DFT results

Compound, Symmetry, Method, Result, expt.
α-molybdenum disilicide, -, DFT-PBEsol, formation energy -0.6 eV per atom, "formation enthalpy = -132 kJ/mol (298 K, Knudsen effusion)"
PtNiGe2, Pmc21, DFT-PBEsol, average DOS within approximately ±0.4 eV of the Fermi level 0.323 states/eV per atom, -